First-principles data

[vdW-DF3-opt1] Ag15InSn4 in P4/mmm, neutral In interstitial, 40-atom cell: DOS near E_F (about ±0.4 eV) = 0.323 states/eV per atom
[r2SCAN meta-GGA] Rh2CuAl in #225, substitutional Mn impurity at the Cu site (Mn_Cu), 1 in 8: DOS near E_F (about ±0.4 eV) = 0.797 states/eV per atom, electron spin polarization in an energy window around E_F = 2.59 %, total spin magnetic moment of the cell = 5.119 Bohr magnetons, largest on-site spin moment = 3.814 Bohr magnetons
[DFT (PBEsol)] TiHf2NbC4 in P2/m, neutral Nb vacancy, 32-atom cell: DOS near E_F (about ±0.4 eV) = 0.266 states/eV per atom
[SG4] La2YPt2 in #127, neutral Y-site vacancy (V_Y), 30-atom cell: DOS near E_F (about ±0.4 eV) = 0.903 states/eV per atom
[HSE06 hybrid DFT] K2BaTa3O9 in P-3m1: DOS near E_F (about ±0.4 eV) = 0.136 states/eV per atom
[r²SCAN+rVV10+SOC] Zr4Ti2NbN7 in R-3m, Sc substituting for Zr (site 2 of 2), 8.33% Sc: DOS near E_F (about ±0.4 eV) = 0.357 states/eV per atom
[PBEsol+SOC] TiCr2 in #227, substitutional Mo impurity at the Ti site (Mo_Ti), 1 in 8: DOS near E_F (about ±0.4 eV) = 0.681 states/eV per atom
[r2SCAN meta-GGA] V3Ni4Si4 in Immm, Ga substituting for Si (8-fold site), 1 in 12: DOS near E_F (about ±0.4 eV) = 0.638 states/eV per atom, electron spin polarization in an energy window around E_F = 23.33 %, total spin magnetic moment of the cell = 10.89 Bohr magnetons, largest on-site spin moment = 1.271 Bohr magnetons
[DFT (PBEsol)] HfTa3Si2 in #42, neutral Hf antisite on the Ta site (Hf_Ta) (next to 4 Hf, 4 Si and 7 Ta), 36-atom cell: DOS near E_F (about ±0.4 eV) = 0.554 states/eV per atom
[r2SCAN meta-GGA] Ru5Co2 in R-3m, Ni substituting for Ru (site 3 of 3), 20% Ni: DOS near E_F (about ±0.4 eV) = 1.117 states/eV per atom, electron spin polarization in an energy window around E_F = -19.28 %, total spin magnetic moment of the cell = 5.231 Bohr magnetons, largest on-site spin moment = 1.930 Bohr magnetons
[BLYP] RuIr2Cu2Al4 in #5, substitutional Fe impurity at the Ru site (Fe_Ru), 1 in 4: DOS near E_F (about ±0.4 eV) = 0.615 states/eV per atom, electron spin polarization in an energy window around E_F = -1.44 %, total spin magnetic moment of the cell = 3.462 Bohr magnetons, largest on-site spin moment = 1.999 Bohr magnetons
[SOGGA] SrAu4CuGa2 in #166, substitutional Li impurity at the Cu site (Li_Cu), 1 in 4: DOS near E_F (about ±0.4 eV) = 0.352 states/eV per atom
[r²SCAN+SOC] BaCa2Mg2In2 in #166: DOS near E_F (about ±0.4 eV) = 0.509 states/eV per atom
[HSE06 hybrid DFT] Mg4La2PtPd in Amm2, Y substituting for La (next to 10 Mg and 3 Pd), 1 in 6: DOS near E_F (about ±0.4 eV) = 0.457 states/eV per atom
[r2SCAN meta-GGA] FePd2O6, atomically thin sheet: DOS near E_F (about ±0.4 eV) = 0.319 states/eV per atom, electron spin polarization in an energy window around E_F = 91.07 %, largest on-site spin moment = 3.445 Bohr magnetons
[vdW-DF-C09] Mg6AuBi2 in P-62m, neutral Bi-on-Mg antisite (10-fold site), 27-atom cell: DOS near E_F (about ±0.4 eV) = 0.286 states/eV per atom
[r2SCAN meta-GGA] Sc2IrInO8 in #65: DOS near E_F (about ±0.4 eV) = 0.407 states/eV per atom
[DFT (PBEsol)] MnIr8 in #139: DOS near E_F (about ±0.4 eV) = 0.873 states/eV per atom, electron spin polarization in an energy window around E_F = 5.34 %, largest on-site spin moment = 2.051 Bohr magnetons
[DFT-LDA] Nb2WB6 in #166: DOS near E_F (about ±0.4 eV) = 0.383 states/eV per atom
[r²SCAN+SOC] Fe8RuSi15 in #107: DOS near E_F (about ±0.4 eV) = 0.369 states/eV per atom
[r2SCAN meta-GGA] Ni3C in #167, substitutional O impurity at the C site (O_C), 1 in 8: DOS near E_F (about ±0.4 eV) = 0.621 states/eV per atom
[TM] Mg6ZnIn2 in #189, neutral Mg-site vacancy (V_Mg) (12-fold site), 27-atom cell: DOS near E_F (about ±0.4 eV) = 0.414 states/eV per atom
[DFT-LDA] L12 PdCu3, substitutional Ge impurity at the Pd site (Ge_Pd), 1 in 8: DOS near E_F (about ±0.4 eV) = 0.324 states/eV per atom
[BEEF-vdW] CuFeSb in #160, substitutional Co impurity at the Cu site (Co_Cu) (8-fold site), 1 in 8: DOS near E_F (about ±0.4 eV) = 0.626 states/eV per atom, electron spin polarization in an energy window around E_F = -16.23 %, largest on-site spin moment = 2.626 Bohr magnetons
[HSE06 hybrid DFT] CaFeO3 in #62: DOS near E_F (about ±0.4 eV) = 0.080 states/eV per atom, electron spin polarization in an energy window around E_F = 99.99 %, largest on-site spin moment = 3.611 Bohr magnetons [lab value: ordered moment 3.5 μB (for Fe, the larger of two Fe moments, in a spiral model, at 15 K, by neutron diffraction, on a powder)]
[DFT (PBEsol)] TaW7 in #166, neutral B at an interstitial site (B_i), 32-atom cell: DOS near E_F (about ±0.4 eV) = 0.432 states/eV per atom
[r²SCAN+SOC] Sc4GeAsTe2 in P2/m, neutral Sc vacancy (next to 2 As, 1 Ge and 3 Te), 32-atom cell: DOS near E_F (about ±0.4 eV) = 0.202 states/eV per atom
[rev-vdW-DF2] MgV6P4 in P-6m2, Sb substituting for P (6-fold site), 1 in 12: DOS near E_F (about ±0.4 eV) = 0.829 states/eV per atom
[r2SCAN meta-GGA] CaLa2CoO6 in #148, substitutional Sr impurity at the La site (Sr_La), 1 in 8: DOS near E_F (about ±0.4 eV) = 0.236 states/eV per atom, electron spin polarization in an energy window around E_F = -91.64 %, total spin magnetic moment of the cell = 5 Bohr magnetons, largest on-site spin moment = 1.255 Bohr magnetons
[HISS] Sc4RuCu2Ga in #166: DOS near E_F (about ±0.4 eV) = 0.443 states/eV per atom
[r2SCAN meta-GGA] Ba2GaTe4 in #11, neutral H at an interstitial site (H_i), 28-atom cell (remark: doubtful): DOS near E_F (about ±0.4 eV) = 0.107 states/eV per atom
[DFT (PBEsol)] VFe3Mn2Ge2N2 in #42 (remark: doubtful): DOS near E_F (about ±0.4 eV) = 0.855 states/eV per atom, electron spin polarization in an energy window around E_F = -10.77 %, largest on-site spin moment = 1.695 Bohr magnetons, alloy formation enthalpy from the I4/mcm parent compounds Fe2MnGeN and V2MnGeN = -2.807 meV per atom